r²SCAN+rVV10+SOC gives Ba2Ag4InSi3 in P-4m2 an atomic volume of 22.7 Å3/atom.
r²SCAN+D3(BJ) gives IrSeBr in Pmmn, orthorhombic an atomic volume of 23.3 Å3/atom.
As measured, Lu (P63/mmc) has a volume of 29.50 Å³/atom (diffraction). vdW-DF2 gives Lu in P63/mmc, hexagonal an atomic volume of 30.1 Å3/atom.
DFT-r2SCAN gives Cu5Ag4 in I4/m, tetragonal an atomic volume of 14.3 Å3/atom.
DFT (LDA) predicts that SnSiO4 in Cmmm, orthorhombic has an atomic volume of 9.8 Å3/atom.
DFT-r2SCAN gives PbTiAs2O8 in C2/m, monoclinic (biaxially strained by +1.5% in the (010) plane) an atomic volume of 14.4 Å3/atom.
Measurements on unstrained SiC (R3m) find a volume of 10.35 Å³/atom (diffraction). MACE-MPA-0 (machine-learned potential) predicts that 27H-SiC in P3m1 (+1% uniaxial strain along [11-20]) has an atomic volume of 10.6 Å3/atom.
DFT-r2SCAN predicts that ZrAgGa in P63/mmc, hexagonal has an atomic volume of 18.3 Å3/atom.
MS0 gives quadruple perovskite Cs4CdBi2Cl12 an atomic volume of 33.7 Å3/atom.
PET-OMAD-S (machine-learned potential) gives Pb3CdSe4 in I4/mmm (at 4 GPa) an atomic volume of 25.2 Å3/atom.
PET-OMAD-S (machine-learned potential) gives SrSc4Ga5 in P4/mmm, tetragonal an atomic volume of 19.7 Å3/atom.
DFT-PBEsol gives ZrNbCu2Sn4 in Cmm2, orthorhombic (Cmm2 ordered phase) an atomic volume of 18.9 Å3/atom.
PET-OMat-S (machine-learned potential) predicts that Cs2RbKCd4Sb4 in C2/m, monoclinic has an atomic volume of 40.2 Å3/atom.
In experiments on unstrained PdS (P42/m), the volume is 17.07 Å³/atom (diffraction). DFT-r2SCAN gives vysotskite (PdS) in P42/m, tetragonal (-1.2% strain applied along the [100] axis) an atomic volume of 17.3 Å3/atom.
DFT-PBEsol predicts that HfRuRhIn in P-43m has an atomic volume of 16.2 Å3/atom.
DFT-r2SCAN gives Ca2MgPt4Ge3 in P-4m2, tetragonal an atomic volume of 18.9 Å3/atom.
DFT-PBEsol gives B2PAs in I-42d, tetragonal (+1.6% strain applied along the [001] axis) an atomic volume of 12.7 Å3/atom.
DFT-r2SCAN gives BaSrGe4O6 in Amm2, orthorhombic an atomic volume of 17.4 Å3/atom.
PET-OMat-S (machine-learned potential) gives Co4NiCu5 in Cm, monoclinic (biaxially strained by +1.2% in the (100) plane) an atomic volume of 11.5 Å3/atom.
DFT-PBEsol predicts that LaZnSi2 in P21/m, monoclinic (+0.75% strain applied along the [100] axis) has an atomic volume of 19.4 Å3/atom.
DFT-HSE06 gives RbSrCl3 in R-3 an atomic volume of 36.9 Å3/atom.
When unstrained WO3 (P21/c) is measured, the volume is 13.24 Å³/atom (diffraction). PET-OMat-S (machine-learned potential) gives WO3 in P-421m, tetragonal (-1.6% strain applied along the [001] axis) (remark: doubtful) an atomic volume of 14.2 Å3/atom.
rVV10 gives tetragonal CHN in I4mm, tetragonal (under 0.5 GPa) an atomic volume of 11.8 Å3/atom.
HSE06+D3 predicts that C4Cl3CoO4Pb in R3, rhombohedral has an atomic volume of 21.4 Å3/atom.
r²SCAN+D3(BJ) gives Hf3TiS8 in R-3m, rhombohedral an atomic volume of 22.0 Å3/atom.
OFR2 predicts that Rh2Cu3 in R-3m, rhombohedral has an atomic volume of 12.4 Å3/atom.
PET-MAD-S 1.6 (machine-learned potential) gives NbCu2CoAl2 in Pmma, orthorhombic an atomic volume of 13.1 Å3/atom.
SCAN gives MgCd3SeTe3 in P3m1, trigonal an atomic volume of 33.0 Å3/atom.
DFT-PBEsol predicts that Hf3Mn3Ru4Ir2 in P4/mmm, tetragonal has an atomic volume of 15.0 Å3/atom.
PET-OMat-S (machine-learned potential) gives Ca2VInAl2S8 in P-42m, tetragonal an atomic volume of 23.4 Å3/atom.
PET-OMat-S (machine-learned potential) gives Ta3Co5 in Cmmm, orthorhombic (-2.4% strain applied along the [010] axis) an atomic volume of 13.1 Å3/atom.
Experiment gives Nb2O5 (C2/m) a volume of 14.64 Å³/atom (diffraction). AM05 gives R-Nb2O5 in C2/m, monoclinic an atomic volume of 13.9 Å3/atom.